formula  space group  system  functional  remark  result  lab value
CsLuTe2  R-3m  (11-20) surface, 8.8 Å film  LDA  -  electron affinity (EA) 2.72 eV  -
Sc$_3$Hf$_3$MnBi$_2$  P$\bar{6}$2m, hexagonal  neutral V$_{\mathrm{Hf}}$, relative to the pure elements, supercell of 27 atoms  mBEEF  doubtful: it includes the strain energy of another functional's geometry  energy of formation 1.88 eV  -
ZrSn$_2$S$_2$Se$_4$  C2/m, monoclinic  -  LDA  doubtful: it includes the strain energy of another functional's geometry  formation energy per atom -0.67 eV per atom  -
Ti$_3$HfCN$_3$  Amm2, orthorhombic  -  SevenNet-l3i5 (machine-learned potential)  -  bulk modulus 262 GPa  -
WPt$_2$Ni$_2$(001) surface  C2/m, monoclinic  8.6 Å thick film  HSEsol  -  electronic density of states near the Fermi level (within about 0.2 eV) 0.784 states/eV per atom  -
WMo$_8$(101) surface  I4/mmm, tetragonal  8.9 Å thick film  PBEsol  -  E$_{vac}$ − E$_F$ 3.98 eV  -
CaAg$_5$In  I$\bar{4}$m2, tetragonal  neutral V$_{\mathrm{In}}$, relative to the pure elements, supercell of 28 atoms  GAM  doubtful: it includes the strain energy of another functional's geometry  energy of formation 0.62 eV  -
ScZrFeSi$_2$  C2/m, monoclinic  -  r²SCAN  -  formation energy per atom -0.75 eV per atom  -
indium monosulfide  -  Ga$_{\mathrm{In}}$ in a sheet, 1 of 18 replaced  PBEsol  -  substitution energy E$_{sub}$ -0.17 eV  -
Y$_2$PbTe$_4$  C2/m, monoclinic  -  r²SCAN  -  direction-averaged hole mass m$_h$ (harmonic mean) 0.516 m_e  -
ScMo$_2$Fe$_9$  R$\bar{3}$m, rhombohedral  neutral Sc$_{\mathrm{Mo}}$, supercell of 36 atoms  vdW-DF2  -  electronic density of states near the Fermi level (within about 0.4 eV) 1.313 states/eV per atom; near-E$_F$ spin polarization -3.04 %; total spin moment per cell 25.14 μ_B; maximum local spin moment 1.483 μ_B  -
HfZrAg2  -  (110) film, about 7 Å thick, with Nb for the outermost Zr  r²SCAN  -  electronic density of states near the Fermi level (within about 0.2 eV) 0.666 states/eV per atom  -
PdAl  P2$_1$3, cubic  W$_{\mathrm{Pd}}$, 1 of 16 replaced  AM05  doubtful: it includes the strain energy of another functional's geometry  substitution energy E$_{sub}$ 3.49 eV  -
zinc tin antimonide  I$\bar{4}$2d, tetragonal  -  LDA  -  elastic constant C$_{44}$ 34.03 GPa; polycrystalline Poisson's ratio ν (Hill average) 0.274; polycrystalline longitudinal elastic wave velocity v$_l$ 3.826 km/s; shear sound speed (polycrystalline) 2.135 km/s; elastic Debye temperature θ$_D$ 227.6 K  longitudinal speed of sound = 4.03 km/s (corrected for porosity, at room temperature, by ultrasonic pulse echo, on a sintered polycrystal of 85% density), transverse speed of sound = 2.302 km/s (polycrystal, 295 K, ultrasonic pulse echo), Debye temperature = 243 K (polycrystal, from elastic constants, from pulse-echo speeds of sound extrapolated to zero porosity)
CaPtAs  P-6m2  (11-20) surface, 10.5 Å film  r²SCAN  -  avg. NN distance r$_{NN}$ 2.612 Å; film thickness (nucleus to nucleus) 8.955 Å; shortest interatomic distance 2.395 Å  -
Zr$_2$TiAl$_3$  P6$_3$/mmc, hexagonal  neutral Al$_{\mathrm{Ti}}$, supercell of 36 atoms  r²SCAN  -  average outward breathing displacement of the defect's nearest neighbours 0.009 Å; max. displacement of host atoms 0.035 Å  -
LaHI$_2$  Cmcm, orthorhombic  -  HSE06+D3  -  a-axis lattice constant 4.211 Å; cell parameter along the c axis 15.89 Å; ρ 5.358 g/cm3; avg. NN distance r$_{NN}$ 2.843 Å; avg. distance from La to its 3 NNs 2.431 Å  -
Cs$_2$AgVS$_4$  Fddd, orthorhombic  Ti$_{\mathrm{V}}$, 1 of 4 replaced  PBEsol  doubtful  total spin moment per cell 0.913 μ_B  -
zinc-blende CdS  F-43m  -  PBEsol  -  polycrystalline longitudinal elastic wave velocity v$_l$ 4.196 km/s; shear sound speed (polycrystalline) 1.896 km/s; elastic Debye temperature θ$_D$ 218.3 K  CdS (P63mc): longitudinal speed of sound = 4.25 km/s (single crystal, low temperature, resonant Brillouin scattering); CdS (hexagonal, class 6mm, P63mc): transverse speed of sound = 1800 m/s (piezoelectrically stiffened shear mode v4D); CdS (wurtzite, P63mc): Debye temperature = 219 K (0 K)
Hf$_2$ZrNbS$_8$  Pm, monoclinic  -  HISS+SOC  -  computed electronic band gap 0.00 eV  -
Mg$_3$Cd$_2$Zn$_3$S$_8$  Pm, monoclinic  neutral V$_{\mathrm{Zn}}$ (site 2 of 3), supercell of 32 atoms  PBEsol  doubtful: the cell, or its vacuum, may be too small for this result  computed widest DOS gap near the Fermi level E$_F$ 1.843 eV; computed E$_{LUMO}$ − E$_{HOMO}$ 1.843 eV  -
Ti$_2$VIr  Fm$\bar{3}$m, cubic  -  PBEsol  -  computed electronic band gap 0.00 eV  -
LaFe  R-3m  Zr substituting for La, 1 in 14  PBEsol  -  a-axis lattice constant 3.925 Å; cell parameter along the c axis 20.82 Å; average bond length at the dopant site (6 nearest neighbors) 2.720 Å; lattice volume change on a per-atom basis -2.626 %  -
Ti4ZnAl11  P4mm  Ga substituting for Al (site 6 of 7), 4.55% Ga  r²SCAN  -  a-axis lattice constant 3.881 Å; cell parameter along the c axis 16.43 Å; average bond length at the dopant site (12 nearest neighbors) 2.767 Å; lattice volume change on a per-atom basis -0.152 %  -
Nb$_4$AgSnC$_2$(11$\bar{2}$0) surface  P$\bar{6}$m2, hexagonal  7.9 Å thick film  r²SCAN  -  computed electronic band gap 0.00 eV  -
CaAg$_2$In  Fm$\bar{3}$m, cubic  -  r2SCAN-L  -  electronic density of states near the Fermi level (within about 0.2 eV) 0.436 states/eV per atom; mean Fermi velocity ⟨v$_F$⟩ 8.011 10⁵ m/s  -
TiNbGe  P$\bar{6}$2m, hexagonal  -  r2SCAN+SOC  -  electronic density of states near the Fermi level (within about 0.2 eV) 0.680 states/eV per atom  -
beta-ZrSi  Cmcm  Ga substituting for Si, 1 in 12  r²SCAN  -  a-axis lattice constant 3.775 Å; b-axis length 9.984 Å; cell parameter along the c axis 3.765 Å; average bond length at the dopant site (9 nearest neighbors) 2.748 Å; lattice volume change on a per-atom basis 0.699 %  -
CsPb$_2$Cl$_5$  Immm, orthorhombic  -  PBEsol  -  direction-averaged hole mass m$_h$ (harmonic mean) 1.688 m_e; G$_{VRH}$ 10.26 GPa; aggregate Young's modulus Y (VRH) 27.06 GPa; polycrystalline Poisson's ratio ν (Hill average) 0.319; polycrystalline longitudinal elastic wave velocity v$_l$ 2.785 km/s  -
AgMnO$_2$  C2/m, monoclinic  -  HSE06  not the ground state  net spin moment 1.00 μ_B/atom  -
WOF3  Cmcm  sheet, 1 layer  MS-PBEl  -  computed electronic band gap 0.00 eV  -
Mn$_2$Fe$_5$Co  R3m, rhombohedral  Ni$_{\mathrm{Fe}}$ (site 5 of 5), 20% Ni substitution  r2SCAN+rVV10  -  electronic density of states near the Fermi level (within about 0.4 eV) 1.512 states/eV per atom  -